{"formula": "AgNi4Zr", "sg": "F-43m, No. 216", "case": "+1.2% (001) biaxial strain", "xc": "r²SCAN", "average volume per atom [Å³ per atom]": 13.1}
{"formula": "AuAgLa2Ba2Se2Te4", "sg": "Amm2, No. 38", "case": "cell parameters taken from Ba2Y2AgAuSe2Te4", "xc": "r²SCAN", "computed minimum direct energy gap [eV]": 1.378}
{"formula": "Al3Pt2", "sg": "I4/mmm, No. 139", "xc": "GGA-PBEsol", "bulk resistivity × MFP, c direction [10⁻¹⁶ Ω m²]": 55.20}
{"formula": "IrPSe", "sg": "Pmn2_1, No. 31", "xc": "GGA-PBEsol", "polycrystalline transverse sound velocity [km s⁻¹]": 3.189, "Debye temperature from elastic constants [K]": 412.1}
{"formula": "Fe2YGeSi", "sg": "I4mm, No. 107", "case": "+0.75% (001) biaxial strain", "xc": "MACE-MPA-0 (machine-learned potential)", "energy difference ΔE with respect to the unstrained lattice [meV per atom]": 0.669, "⟨σ∥⟩ (tension positive) [GPa]": 0.935}
{"formula": "HfLi2Rb2Se4", "sg": "C222, No. 21", "xc": "GGA-PBEsol", "total (electronic + ionic) dielectric constant": 9.4}
{"formula": "RhTiAs", "sg": "F-43m, No. 216", "experiment": "RhTiAs (Pnma): volume = 14.88 Å³/atom (diffraction)", "xc": "DFT-LDA", "average volume per atom [Å³ per atom]": 16.2}
{"formula": "rhombohedral perovskite NbKO3", "case": "-1% (11-20) biaxial strain", "experiment": "unstrained NbKO3 (P4mm): volume = 12.98 Å³/atom (diffraction)", "xc": "r²SCAN", "average volume per atom [Å³ per atom]": 12.8}
{"formula": "AlTi2C", "sg": "R-3m, No. 166", "xc": "PBEsol+DMFT", "maximum long-time d-shell magnetic moment in the paramagnetic phase [μB]": 0.039, "max. instantaneous d moment [μB]": 1.552, "quasiparticle mass renormalization": 1.100}
{"formula": "InYKCsCl6", "sg": "R3, No. 146", "xc": "HSE", "computed band gap [eV]": 4.36}
{"formula": "YInSc2N4", "sg": "P4mm, No. 99", "xc": "r²SCAN", "average volume per atom [Å³ per atom]": 12.7}
{"formula": "WNi3Ga2", "sg": "P4/mmm", "xc": "r²SCAN-L", "average volume per atom [Å³ per atom]": 12.5}
{"formula": "CrW5", "sg": "P4/mmm, No. 123", "xc": "OFR2", "electronic density of states near the Fermi level (within about 0.2 eV) [states/eV per atom]": 0.509}
{"formula": "GaMg2AgO4", "sg": "I-42m, No. 121", "xc": "SevenNet-0 (machine-learned potential)", "formation energy [eV atom⁻¹]": -1.92}
{"formula": "GaPdHf", "sg": "P-6m2, No. 187", "xc": "r²SCAN", "formation energy [eV atom⁻¹]": -0.70}
{"formula": "In4SSe", "sg": "C2/m", "xc": "SCAN+rVV10", "electronic density of states near the Fermi level (within about 0.2 eV) [states/eV per atom]": 0.278}
{"formula": "GaAgHf", "sg": "P-6m2, No. 187", "xc": "SevenNet-0 (machine-learned potential)", "formation energy [eV atom⁻¹]": -0.24}
{"formula": "Al3Ni5", "sg": "Cmmm, No. 65", "case": "(100) in-plane biaxial strain of +2%, no out-of-plane cell relaxation", "xc": "r²SCAN", "remark": "without LO-TO splitting", "highest optical phonon frequency at Γ [cm⁻¹]": 384}
{"formula": "SrPtGa", "sg": "P-6m2", "xc": "mBEEF", "formation energy [eV atom⁻¹]": -0.90}
{"formula": "InAl2Ga2PAs4", "sg": "Cm", "xc": "GFN1-xTB (tight binding)", "average volume per atom [Å³ per atom]": 23.1}
{"formula": "GeTe", "sg": "P3m1, No. 156", "xc": "DFT-LDA", "electronic density of states near the Fermi level (within about 0.2 eV) [states/eV per atom]": 0.181, "average vF [10⁵ m/s]": 7.106}
{"formula": "Pd2Fe2Cr", "sg": "I4/mmm, No. 139", "xc": "optB88-vdW", "remark": "doubtful", "average volume per atom [Å³ per atom]": 13.0}
{"formula": "HgMg3Se4", "sg": "Cmmm, No. 65", "xc": "SevenNet-l3i5 (machine-learned potential)", "Hill shear modulus [GPa]": 20.44, "Hill-averaged Young's modulus [GPa]": 55.20, "Poisson's ratio (Hill)": 0.350, "longitudinal wave velocity of the polycrystalline aggregate [km s⁻¹]": 4.005, "polycrystalline transverse sound velocity [km s⁻¹]": 1.921, "Debye temperature from elastic constants [K]": 229.2}
{"formula": "1T-HfSe2", "sg": "P-3m1, No. 164", "case": "uniaxial [1-100] strain of -0.8%", "experiment": "unstrained HfSe2 (P-3m1): band gap = 1.13 eV", "xc": "vdW-DF3-opt1", "computed band gap [eV]": 0.33}